compound  space group  system  method  cell volume per atom [Å3/atom]  observed
C6H3F3  C2/c, #15  at 1.5 GPa  HSE06+D3(BJ)  9.9  C6H3F3 (C2/c) at ambient pressure: volume 11.65 Å³/atom (233 K, diffraction)
InGeS3  C2/m, #12  -  r²SCAN+D3(BJ)  22.6  -
Sn2Co4CuMn  P4/mmm, #123  +0.75% biaxial strain parallel to (001)  PET-OMat-S (machine-learned potential)  13.4  -
K4OBr2  I4/mmm, #139  -  PET-MAD-S 1.6 (machine-learned potential)  31.4  volume 31.25 Å³/atom (diffraction)
Al2Cu4NbTi  P4/mmm, #123  +1% biaxial strain parallel to (001)  DFT-PBEsol  13.6  -
ordered SnS0.4Se0.2Te0.4  R-3m, #166  -  DFT-r2SCAN  28.0  -
Ti4Sn3SrO12  Amm2, #38  at 4 GPa  MACE-MPA-0+D3(BJ) (machine-learned potential)  12.3  -
TaB2  R-3m, #166  -  DFT-r2SCAN  9.8  TaB2 (P6/mmm): volume 8.93 Å³/atom (diffraction)